Calculated properties

compound, space group, system, method, result, measured
Lu2Cu2SrPbS6, "Amm2, no. 38", +0.75% axial strain in the [100] direction, r2SCAN, electron effective mass 0.65 electron masses, -
WO2, R3m, -, RPA@r2SCAN, formation energy -1.95 eV per atom, "WO2 (monoclinic, P21/c): formation enthalpy = -589.5 kJ/mol, or -2.037 eV/atom (298 K)"
TiNbCu4Al2, "P4/mmm, no. 123", +2% (001) biaxial strain, vdW-DF-cx, density of states within about 0.4 eV of the Fermi level 0.621 states/eV per atom; spin polarisation near the Fermi level 1.83 %; largest spin moment on one atom 0.594 μB, -
Ga4BN4Sb, R3m, -, MACE-MPA-0 (machine-learned potential), lowest optical phonon at the zone centre (negative if imaginary) 35.38 cm⁻¹, -
Y2SiO5 (yttrium monosilicate), "Pnma, no. 62", -, SCAN0, calculated band gap 7.11 eV, Y2SiO5 (C2/c): optical gap = 6.69 eV (8 K)
B8 aluminium arsenide, -, -, OFR2, density of states within about 0.2 eV of the Fermi level 0.187 states/eV per atom; mean Fermi velocity 6.701 10⁵ m/s, -
MoCu3Co2, "P-6m2, no. 187", -, MACE-MPA-0 (machine-learned potential), bulk modulus 175 GPa, -
G-phase MnAl12, -, +0.75% axial strain in the [111] direction, MACE-MPA-0 (machine-learned potential), volume 15.8 Å³ per atom, -